First-principles data

Q: What does SevenNet-0 (machine-learned potential) give for wurtzite zinc telluride?
A: The bulk modulus is 43 GPa.
Experiment gives ZnTe (F-43m) a bulk modulus of 51 GPa.

Task: estimate the MACE-MPA-0 (machine-learned potential) result for LuB<sub>3</sub>O<sub>6</sub> [No. 5].
Answer: bulk modulus 88 GPa

Task: estimate the PET-OMAD-S (machine-learned potential) result for LiMgF<sub>2</sub> [No. 123] (pressure: 10 GPa).
Answer: bulk modulus 82 GPa

Task: estimate the DFT (r2SCAN) result for GaSb (gallium antimonide) (fixed InSb cell).
Answer: bulk modulus 16 GPa
As measured, unstrained GaSb (cubic, F-43m) has a bulk modulus of 55 GPa.

Task: estimate the DFT-PBE result for PbSnSSe [R3m].
Answer: bulk modulus 41 GPa

Q: What does Stillinger-Weber (force field) give for CdZn<sub>5</sub>SeTe<sub>5</sub> [No. 156]?
A: The bulk modulus is 53 GPa.

Q: What does PET-OMAD-S (machine-learned potential) give for cubic perovskite strontium stannate?
A: The bulk modulus is 153 GPa.

Q: What does DFT-PBEsol give for Al<sub>2</sub>Ru [No. 225]?
A: The bulk modulus is 134 GPa.

Task: estimate the MACE-MPA-0 (machine-learned potential) result for BaPbHf2O6 [Pmm2].
Answer: bulk modulus 153 GPa

Task: estimate the PET-OMat-S (machine-learned potential) result for Nb<sub>3</sub>Ti<sub>2</sub>Ge<sub>3</sub> [No. 193].
Answer: bulk modulus 158 GPa

Task: estimate the SCAN result for Pd (palladium).
Answer: bulk modulus 198 GPa
When it is measured, the bulk modulus is 187 GPa (fcc, 298 K, annealed).

Task: estimate the DFT-PBEsol result for RuNiCu [No. 107].
Answer: bulk modulus 231 GPa

Task: estimate the MACE-MPA-0 (machine-learned potential) result for SiGe [No. 187].
Answer: bulk modulus 79 GPa

Task: estimate the CHGNet 0.3.0 (machine-learned potential) result for CoCO<sub>3</sub> (cobalt carbonate) [No. 167].
Answer: bulk modulus 52 GPa
In experiments on it, the bulk modulus is 125 GPa (calcite structure, powder, 300 K, high-pressure energy-dispersive XRD).

Task: estimate the MACE-MPA-0 (machine-learned potential) result for CuGaW2O8 [P2].
Answer: bulk modulus 144 GPa

Q: What does PET-MAD-S 1.6 (machine-learned potential) give for NaCdP [No. 186]?
A: The bulk modulus is 32 GPa.

Q: What does DFT-PBE give for Be<sub>5</sub>Zr [No. 191]?
A: The bulk modulus is 127 GPa.

Task: estimate the SevenNet-l3i5 (machine-learned potential) result for Sr2FeBiO6 [P4/mmm].
Answer: bulk modulus 123 GPa

Task: estimate the MACE-MPA-0 (machine-learned potential) result for Sr<sub>2</sub>HfPbO<sub>6</sub> [No. 12].
Answer: bulk modulus 142 GPa

Q: What does EAM (force field) give for W (tungsten)?
A: The bulk modulus is 308 GPa.
In the lab, it shows a bulk modulus of 311 GPa (293 K).

Task: estimate the DFT (r2SCAN) result for CdHgSe2 [P-4m2].
Answer: bulk modulus 51 GPa

Q: What does GFN1-xTB (tight binding) give for In<sub>2</sub>Ga<sub>3</sub>P<sub>5</sub> [No. 160]?
A: The bulk modulus is 71 GPa.

Task: estimate the CHGNet 0.3.0 (machine-learned potential) result for PbFe<sub>2</sub>ZrO<sub>6</sub> [No. 146].
Answer: bulk modulus 109 GPa

Task: estimate the vdW-DF-C09 result for Ir (iridium).
Answer: bulk modulus 365 GPa
Experimentally, it has a bulk modulus of 355 GPa (fcc).

Q: What does DFT-PBE give for L12 PdFe3 [Pm-3m]?
A: The bulk modulus is 162 GPa.

Task: estimate the SevenNet-0 (machine-learned potential) result for V<sub>10</sub>Sn<sub>3</sub>Si<sub>3</sub> [No. 189].
Answer: bulk modulus 145 GPa

Task: estimate the SevenNet-0 (machine-learned potential) result for RuNiCuAl [No. 99] (remark: doubtful: it relaxed to a cell whose proportions differ from the given one's by over 8%).
Answer: bulk modulus 177 GPa

Task: estimate the PET-OMat-S (machine-learned potential) result for TaCoAl<sub>10</sub> [No. 148].
Answer: bulk modulus 101 GPa

Q: What does MACE-MPA-0 (machine-learned potential) give for AuAgCd<sub>2</sub> [No. 225] (fixed AuAgZn<sub>2</sub> cell)?
A: The bulk modulus is 223 GPa.

Q: What does DFT-PBEsol give for MoSi2-type FeAl<sub>2</sub>?
A: The bulk modulus is 156 GPa.

Q: What does SevenNet-l3i5 (machine-learned potential) give for Cu<sub>2</sub>AlGaO<sub>4</sub> [No. 164]?
A: The bulk modulus is 164 GPa.

Task: estimate the DFT-PBE result for TaNb2W4Al [P4/mmm].
Answer: bulk modulus 220 GPa